First-principles data

When rhenium heptoxide (P2₁2₁2₁, no. 19) is calculated with DFT-r2SCAN, the formation energy is -1.64 eV/atom. Measurements on Re2O7 (P212121) find a formation enthalpy of -297.5 kcal/mol, or -1.433 eV/atom (298 K).
We ran revPBE+D3 on Cr3Si-type trimolybdenum silicide and found that its G (polycrystalline average) is 151 GPa, its polycrystalline elastic modulus E is 384 GPa, its ν (polycrystalline) is 0.269, its elastic stiffness coefficient c11 is 537 GPa, its elastic stiffness coefficient c12 is 148 GPa and its elastic stiffness coefficient c13 is 148 GPa. In the lab, it shows a Young's modulus of 294.2 GPa (293 K) and a C11 of 505 GPa (single crystal, nanoindentation).
We ran vdW-DF-cx on D019 yttrium trialuminide and found that its a-axis length is 6.274 Å and its cell length c is 4.560 Å. In experiments on it, a = 6.276, c = 4.582 Å.
We ran DFT-r2SCAN on orthorhombic calcium metagermanate perovskite and found that its volume per atom is 10.4 Å3/atom. Experimentally, it has a volume of 10.32 Å³/atom (diffraction).
When mullite-type Bi₂Fe₄O₉ is calculated with MS2, the formation energy is -1.32 eV/atom.
We ran BLYP on Ta₄AlC₃ MAX phase and found that its formation energy is -0.45 eV/atom.
When anatase TiO2 (I41/amd) is calculated with BLYP, the a-axis length is 3.819 Å and the cell length c is 9.840 Å. In experiments on it, a = 3.784, c = 9.514 Å (anatase).
We ran OFR2 on AuGa2 (Fm-3m) and found that its a-axis length is 6.072 Å. In the lab, AuGa2 (Fm-3m) shows a = 6.075 Å (fluorite type).